Simulation summary

[r2SCAN meta-GGA] CsLi3S2 in C2/m: bulk elastic modulus = 25 GPa
[PBE+U] FeNiBa2O6 in #166: theoretical density = 6.09 g/cm3
[DFT (PBE)] Co2CrTaAs2 in #122: formation enthalpy = -0.24 eV atom⁻¹
[r²SCAN+rVV10] Pt2SBr2 in #47: theoretical density = 8.43 g/cm3, energy relative to competing phases = 38 meV per atom, cohesive energy = 4.02 eV atom⁻¹
[r²SCAN+D4] SOCl3 in #1: atomic volume = 26.3 Å3/atom
[DFT (PBE)] Cu5LuS4 in #11: magnetization M = 0.00 Bohr magnetons per atom
[r²SCAN+rVV10] NaAgBr4 in P-1: formation enthalpy = -0.70 eV atom⁻¹
[r2SCAN meta-GGA] TiRb2H6 in #225: formation enthalpy = -0.12 eV atom⁻¹
[r²SCAN+rVV10] thallium(I) selenide in #36: atomic volume = 31.9 Å3/atom
[DFT (PBE)] CoFeLu in #74: theoretical density = 10.57 g/cm3, energy relative to competing phases = -10 meV per atom, cohesive energy = 4.94 eV atom⁻¹, DOS at the Fermi level = 0.83 per eV per atom
[r²SCAN+rVV10] InLuRb2Br6 in #4: formation enthalpy = -1.79 eV atom⁻¹
[r2SCAN meta-GGA] zirconium tetrafluoride in #139: magnetization M = 0.00 Bohr magnetons per atom
[HSE06+D3] 4H-cadmium iodide: formation enthalpy = -0.68 eV atom⁻¹ [experiment: CdI2 (phase not stated): formation enthalpy -48.8 kcal/mol (298 K)]
[r²SCAN+rVV10] WMnCsBr6 in #216: magnetization M = 0.00 Bohr magnetons per atom
[r2SCAN meta-GGA] calcium carbonate in #155: formation enthalpy = -2.41 eV atom⁻¹ [experiment: CaCO3 (calcite, R-3c): formation enthalpy -1206.9 kJ/mol]
[r2SCAN meta-GGA] cobalt dioxide in #122: atomic volume = 18.8 Å3/atom [experiment: CoO2 (Cm): volume 10.12 Å³/atom (diffraction)]
[r2SCAN meta-GGA] Mo5Si2N8 in #160: magnetization M = 0.00 Bohr magnetons per atom
[DFT (PBE)] VNa3Te4 in #215: atomic volume = 54.6 Å3/atom
[r2SCAN meta-GGA] Co4Lu3B14 in #65: formation enthalpy = -0.52 eV atom⁻¹
[r2SCAN meta-GGA] AlMn3H in #99: largest local moment = 2.68 μ_B, saturation magnetization = 0.00 T, modulus of the electron spin polarization P(EF) = 0.0 %, energy gain of the FM state over the most stable alternative spin configuration = -58 meV per magnetic atom
[PBEsol's harmonic phonons, and in part a learned potential's expansion of a structure that it relaxed and DFT didn't] antifluorite lithium telluride: ΔEg(ZPR) = -112 meV, band gap renormalization at 300 K relative to the static lattice = -168 meV, temperature derivative of the energy gap around 300 K = -0.339 meV/K
[r2SCAN meta-GGA] NaBiC2O6 in #23: theoretical density = 3.38 g/cm3, energy relative to competing phases = 32 meV per atom, cohesive energy = 5.11 eV atom⁻¹
[r2SCAN meta-GGA] Au4Lu3Pr2 in #193: theoretical density = 11.44 g/cm3, energy relative to competing phases = 121 meV per atom, DOS at the Fermi level = 0.77 per eV per atom
[r2SCAN meta-GGA] CuDySb2 in #129 (remark: 4f moments left out): magnetization M = 0.00 Bohr magnetons per atom